AgIn5Te8 (C2) / PET-OMat-S+D3(BJ) (machine-learned potential) / formation energy: -0.3 eV per atom [measured: AgIn5Te8 (P-42m): formation enthalpy -507.1 kJ/mol (powder, 298 K, solid-state EMF at 420-489 K)]
In2GaP2Bi (P3m1) / PET-MAD-S 1.6 (machine-learned potential) / formation energy: -0.2 eV per atom
zinc blende Sn0.5Ge0.5 / rSCAN (remark: doubtful: it includes the strain energy of another functional's geometry) / formation energy: 0.0 eV per atom
Al6N5As (P3m1) / GGA-PBEsol / formation energy: -1.2 eV per atom
Ba2SrHf3O9 (Cmmm) / r²SCAN (remark: doubtful: it includes the strain energy of another functional's geometry) / formation energy: -3.6 eV per atom
Sr2HfZrO6 (I4/m) / GGA-PBE / formation energy: -3.3 eV per atom
AuLiBrI (P3m1) / PBE+D3 / formation energy: -0.9 eV per atom
TaNb5AsP5 (Cm) / AM05 (remark: doubtful: it includes the strain energy of another functional's geometry) / formation energy: -1.0 eV per atom
ZrSi5N8 (I-4) / PET-OMat-S (machine-learned potential) / formation energy: -1.0 eV per atom
ScInAl2N4 (P3m1) / GGA-PBEsol / formation energy: -1.1 eV per atom
Ga4TeSeS2 (P3m1) / optB86b-vdW / formation energy: -0.5 eV per atom
TiRuO3 (R3c) / DFT-LDA / formation energy: -2.4 eV per atom
CoMg (P-6m2) / MACE-MPA-0 (machine-learned potential) / formation energy: 0.3 eV per atom
AgAu2In3 (P3m1) / RPBE (remark: doubtful: it includes the strain energy of another functional's geometry) / formation energy: 0.0 eV per atom
ScBN2 (Pmm2) / rev-vdW-DF2 / formation energy: -0.9 eV per atom
LaZrTaO6 (P312) / r²SCAN (remark: doubtful: it includes the strain energy of another functional's geometry) / formation energy: -3.6 eV per atom
γ-ZrH (P42/mmc) / GGA-PBE / formation energy: -0.4 eV per atom
Ba3ZrSn2O9 (Cmmm) / r²SCAN / formation energy: -2.9 eV per atom
ordered InP0.5As0.5 (P-4m2) / r²SCAN / formation energy: -0.4 eV per atom
TiNbSi4 (F222) / GGA-PBE / formation energy: -0.6 eV per atom
BaSrCu2O4 (Amm2) / GGA-PBE / formation energy: -1.6 eV per atom
CoIn3 (P42/mnm) / SevenNet-0 (machine-learned potential) / formation energy: 0.0 eV per atom
strontia (P6_3/mmc), initial symmetry P63/mmc / RPBE / formation energy: -2.5 eV per atom [measured: SrO (rock salt, Fm-3m): formation enthalpy -141 kcal/mol]
Sn4S3Se5 (Cm), Cm order with 33% unlike pairs / DFT-LDA (remark: doubtful: it includes the strain energy of another functional's geometry) / formation energy: -0.4 eV per atom
GaInAsSb (R3m) / GGA-PBE / formation energy: -0.1 eV per atom
KRbSeBr6 (P4_2/mmc) / MACE-MPA-0 (machine-learned potential) / formation energy: -1.1 eV per atom
Lu12Fe3In2 (I4/mmm) / GGA-PBE / formation energy: -0.2 eV per atom
SrCaHf2O6 (P4/mmm) / DFT-LDA (remark: doubtful: it includes the strain energy of another functional's geometry) / formation energy: -3.7 eV per atom
RbTiSSe (Pmm2) / GGA-PBE / formation energy: -1.2 eV per atom
ZrReSi (P-62m) / AM05 (remark: doubtful: it includes the strain energy of another functional's geometry) / formation energy: -0.8 eV per atom
Pb6S5Se (P-6m2) / GGA-PBEsol / formation energy: -0.5 eV per atom
ordered W0.75Mo0.25Si2 (C2/m) / PET-OMat-S (machine-learned potential) / formation energy: -0.4 eV per atom